Computed values

HISS run on CsZn4BiAs2 [P4/mmm], +1% uniaxial strain along [001] (remark: without LO-TO splitting) finished: ω_max(Γ) = 224 1/cm
MACE-MPA-0 (machine-learned potential) run on CaB2HfO6 [R-3c] (remark: without LO-TO splitting) finished: ω_max(Γ) = 1181 1/cm
r2SCAN meta-GGA run on K3RbF4 [Cmmm] (remark: without LO-TO splitting) finished: ω_max(Γ) = 270 1/cm
DFT (PBEsol) run on Sr2Fe2OS2Cl2 [I4/mmm], +2% uniaxial strain along [001], other dimensions held (remark: without LO-TO splitting) finished: ω_max(Γ) = 353 1/cm
r2SCAN meta-GGA run on LiIn2NbO6 [R3] (remark: without LO-TO splitting) finished: ω_max(Γ) = 733 1/cm
MACE-MPA-0 (machine-learned potential) run on In5NP2As2 [R3m], -2.4% biaxial strain in the (0001) plane (remark: without LO-TO splitting) finished: ω_max(Γ) = 508 1/cm
r2SCAN+D3(BJ) run on alpha-HgS, +3% biaxial strain in the (0001) plane, other dimensions held (remark: without LO-TO splitting) finished: ω_max(Γ) = 345 1/cm [expt.: unstrained HgS (cinnabar, P3121): highest zone-centre phonon 347.6 cm⁻¹ (powder, Raman spectroscopy)]
r2SCAN meta-GGA run on Ga3AlN2As2 [Cm], on the lattice of Ga3AlN2P2 (remark: without LO-TO splitting) finished: ω_max(Γ) = 597 1/cm
HSE06 hybrid DFT run on HgSbAs [P3m1] (remark: without LO-TO splitting) finished: ω_max(Γ) = 208 1/cm
r2SCAN meta-GGA run on YGa4AlP6 [P3m1] (remark: without LO-TO splitting) finished: ω_max(Γ) = 441 1/cm
r2SCAN meta-GGA run on Cs2RbKF4 [P2/m] (remark: without LO-TO splitting) finished: ω_max(Γ) = 248 1/cm
PET-OMat-S (machine-learned potential) run on Pb2Zn2STe3 [Pm] (remark: without LO-TO splitting) finished: ω_max(Γ) = 245 1/cm
DFT (PBEsol) run on AgCd2GaS4 [I-42m] (remark: without LO-TO splitting) finished: ω_max(Γ) = 334 1/cm
r2SCAN meta-GGA run on MoAs2 [P-6m2] (remark: without LO-TO splitting) finished: ω_max(Γ) = 315 1/cm
DFT (PBEsol) run on PdNiSn4 [R-3m], on the lattice of CoNiSn4 (remark: without LO-TO splitting) finished: ω_max(Γ) = 207 1/cm
r2SCAN meta-GGA run on ullmannite-type IrBiS (remark: without LO-TO splitting) finished: ω_max(Γ) = 329 1/cm [expt.: highest zone-centre phonon 328.8 cm⁻¹ (single crystal, 295 K, Raman)]